First-principles data

orthorhombic AlLa [#63] by HSE06+D3 -> E_f -0.51 eV per atom
monoclinic GaTe [C2/m] by r2SCAN+D4 (remark: without LO-TO splitting) -> highest-frequency Γ mode without LO–TO splitting 285 cm-1 [observed: highest zone-centre phonon = 283.8 cm⁻¹ (monoclinic, angle-resolved polarized Raman)]
fluorite CdF2 by optB88-vdW -> computed min. direct gap 3.48 eV [observed: smallest direct gap = 8.7 eV]
cubic Cs2TeI6 [#225] by r²SCAN -> E_f -0.95 eV per atom
hexagonal Sn3Y5 [#193] by BEEF-vdW -> a 8.990 Å, c 6.569 Å [observed: a = 8.902, c = 6.536 Å (hexagonal, hP16)]
zinc-blende BSb by HSE06 -> E_f 0.30 eV per atom
β-CdTeO3 [#62] by optB88-vdW -> E_f -1.26 eV per atom [observed: CdTeO3 (amorphous): formation enthalpy = -618 kJ/mol, or -1.28 eV/atom]
rutile MgF2 [P42/mnm] by r²SCAN -> maximum phonon frequency at Γ with the non-analytical term correction 623 cm-1
chalcopyrite GaCuTe2 [#122] by optB86b-vdW -> effective isotropic shear modulus μ 24.2 GPa, E_iso 62.8 GPa, isotropic Poisson's ratio 0.296, elastic stiffness constant C11 72.1 GPa, elastic stiffness constant C12 41.4 GPa, elastic stiffness constant C13 40.8 GPa [observed: Young's modulus = 60.4 GPa (chalcopyrite, ultrasound)]
spinel Sn3N4 by r2SCANh -> E_f 0.10 eV per atom
C40 TaSi2 [#181] by BEEF-vdW -> net magnetic moment μ 0.00 Bohr magnetons per atom
TiBr4 [Pa-3] by BEEF-vdW -> atomic volume 41.7 Å³ per atom [observed: volume = 35.67 Å³/atom (diffraction)]